Calculated properties

formula & space group & system & theory & result & observed \\
\hline
tetragonal CuMoRbS$_{4}$ & I-4 & - & r²SCAN+rVV10 & net magnetization 0.00 Bohr magnetons per atom & - \\
orthorhombic BiNTi$_{3}$ & Cmcm & - & DFT (r2SCAN) & modulus of elasticity in shear 55 GPa; E 143 GPa & - \\
tetragonal Au$_{2}$Si$_{2}$U & I4/mmm & - & DFT (PBE) & highest magnetic moment on any atom 2.41 μB; μ$_{0M}$ 0.00 T; magnitude of the spin polarization at the Fermi level 0.0 %; magnetic energy difference ΔE = E$_{other}$ − E$_{FM}$ (lowest-energy other order) -23 meV per magnetic atom & ordered moment 0.9 μB (tetragonal ThCr2Si2 type, single crystal, for U, 2 K, single-crystal neutron diffraction with bulk magnetization) \\
CsRbIn2F6 & I-4 & - & DFT (r2SCAN) & net magnetization 0.00 Bohr magnetons per atom & - \\
rhombohedral Cl$_{12}$Fe$_{3}$Rb$_{4}$ & R-3m & - & r²SCAN+U+rVV10 & D$_{calc}$ 3.25 g/cm³; energy above the lowest-energy combination of other phases -3 meV per atom & - \\
trigonal BO$_{6}$TaTe & P3 & - & DFT (PBE) & atomic volume 13.7 Å³ per atom & - \\
ZnPrLi4Sb3 & R3m & - & r²SCAN+rVV10 & enthalpy of formation -0.76 eV per atom & - \\
HfTaCo4 & P4/mmm & no spin & DFT (r2SCAN) & atomic volume 13.2 Å³ per atom & - \\
CaSiF6 & R-3 & - & hybrid DFT (HSE06) & theoretical band gap 10.16 eV & - \\
triclinic Mn$_{2}$O$_{4}$Sr & P-1 & - & r²SCAN+U+rVV10 & atomic volume 13.8 Å³ per atom & - \\
hexagonal Ag$_{3}$As$_{2}$Mn$_{3}$Sb & P-62m & - & DFT (r2SCAN) & atomic volume 18.9 Å³ per atom & - \\
orthorhombic COs$_{2}$U$_{2}$ & Pmmm & - & DFT (r2SCAN) & modulus of elasticity in shear 35 GPa; E 98 GPa & - \\
orthorhombic Cu$_{4}$RbSe$_{4}$ & Cmmm & - & DFT (r2SCAN) & enthalpy of formation -0.45 eV per atom & - \\
orthorhombic BrCa$_{2}$Cl$_{3}$ & Pmn2$_{1}$ & - & r²SCAN+rVV10 & net magnetization 0.00 Bohr magnetons per atom & - \\
orthorhombic La$_{2}$S$_{2}$Se & Pnma & start: r²SCAN & G₀W₀@r²SCAN & smallest direct energy gap from single-shot GW with r²SCAN orbitals and eigenvalues 1.80 eV; energy difference between the lowest direct and fundamental quasiparticle gaps (G₀W₀, r²SCAN starting point) 0.00 eV & - \\
tetragonal EuF$_{4}$Zn & I4$_{1}$/a & - & DFT (r2SCAN) & D$_{calc}$ 5.62 g/cm³; cohesive energy (E$_{coh}$) 4.52 eV per atom; density of states at the Fermi level 0.38 per eV per atom & - \\
rhombohedral CCl$_{2}$La$_{2}$ & R-3m & - & hybrid DFT (HSE06) & theoretical lowest direct bandgap 1.18 eV & - \\
rhombohedral BiCoO$_{3}$ (bismuth cobaltite) & R-3 & - & r²SCAN+rVV10 & atomic volume 13.8 Å³ per atom & - \\
cubic Al$_{3}$Cu$_{3}$Pt$_{2}$ & Pn-3m & - & DFT (r2SCAN) & net magnetization 0.00 Bohr magnetons per atom & - \\
orthorhombic Bi$_{2}$O$_{2}$S (bismuth oxysulfide) & Amm2 & - & hybrid DFT (HSE06) & theoretical lowest direct bandgap 2.58 eV & - \\
orthorhombic FeMn$_{3}$O$_{4}$ & P222 & - & r²SCAN+U & enthalpy of formation -1.81 eV per atom & - \\
LaRu4B4 & P42/n & - & DFT (r2SCAN) & D$_{calc}$ 8.54 g/cm³; cohesive energy (E$_{coh}$) 6.51 eV per atom; density of states at the Fermi level 0.72 per eV per atom & - \\
Li4CrMn2P3 & P21/m & - & DFT (r2SCAN) & atomic volume 15.1 Å³ per atom & - \\
orthorhombic perovskite ytterbium chromite & - & - & r²SCAN+U & largest altermagnetic band splitting 0.12 eV; average altermagnetic spin splitting 0.012 eV; energy by which the lowest altermagnetic ordering is favored over its best non-AM competitor 0.3 meV per magnetic atom & - \\